DFT results

monoclinic Zr2TiS6 (No. 12) by PBEsol -> computed minimum vertical band gap 0.475 eV
BaAuO2 (C2/m) by HSE06 -> computed minimum vertical band gap 2.931 eV
orthorhombic ScVO4 (No. 63) by M08-SO -> computed minimum vertical band gap 7.913 eV; vs measured: ScVO4 (I41/amd): optical gap 3.49 eV (77 K, lowest band of the luminescence excitation spectrum)
rhombohedral LuTlSe2 (No. 166) by LDA -> computed minimum vertical band gap 1.514 eV
wurtzite ZnS (P63mc), -1.2% uniaxial strain along [11-20] by GLLB-SC -> computed minimum vertical band gap 3.677 eV; vs measured: unstrained ZnS (2H, P63mc): band gap 3.91 eV (2 K, gap at Gamma)
hexagonal PF5 (No. 194), at 1 gigapascals by TASK -> computed minimum vertical band gap 10.74 eV
monoclinic Ag2ZnSnS4 (No. 7) by DD-PBE0 -> computed minimum vertical band gap 1.753 eV
tetragonal CdIn2S4 (No. 111) by N12 -> computed minimum vertical band gap 1.688 eV; vs measured: CdIn2S4 (Fd-3m): smallest direct gap 2.5 eV (300 K, reflectivity)
Ca3Bi2Se6 (R-3m) by HSE06 -> computed minimum vertical band gap 1.509 eV
TiSe2I2 (C2/m), on the lattice of ZrSe2I2 by HSE06+D3 -> computed minimum vertical band gap 1.748 eV
rhombohedral MgSe (No. 160) by HSE12 -> computed minimum vertical band gap 3.962 eV; vs measured: MgSe (zinc blende, F-43m): band gap 4.05 eV (300 K)
KMgSb (P4/nmm) by HSE06 -> computed minimum vertical band gap 1.882 eV